When Li6O6U (R-3m) is measured, a = 8.338, c = 7.352 Å (diffraction). When Li6O6U (R-3m) is calculated with HSE06, the a is 8.342 Å, the cell length c is 7.338 Å, the theoretical density is 4.231 g/cm³, the mean nearest-neighbor separation is 1.949 Å and the minimum atomic pair distance r_min is 1.939 Å. When the (11-20) surface of In2S3 (R-3c) (6.6 Å film) is calculated with MACE-MPA-0 (machine-learned potential), the surface energy γ is 0.4 J m-2. We ran r²SCAN+D3(BJ) on a Bi atom occupying an Ir lattice site in Cs2IrF2Br4 (C2/m) (1 out of 4) and found that its total magnetization of the cell is 4 μB and its highest spin moment of any atom is 0.671 μB. We ran HSE12s on Hf substituting for Y in tetragonal YC2 (I4/mmm) (1 in 8) and found that its DOS near EF (about ±0.4 eV) is 0.220 states/eV per atom. When FeScSi2Zr (C2/m) is calculated with PBEsol, the cell volume per atom is 16 Å³/atom. We ran LDA on the NTi3 (10-10) surface (R-3c) (7.3 Å thick film) and found that its DOS near EF (about ±0.2 eV) is 0.976 states/eV per atom. When Pt-site Pd (Pd_Pt) in AlCuPt (P-3m1) (1/12 substitution) is calculated with PBEsol, the ΔE_sub is 0.2 eV. We ran HSE06 on the Si6TiV2 (001) surface (C222) (12.8 Å thick film) and found that its calculated energy band gap is 0.0 eV.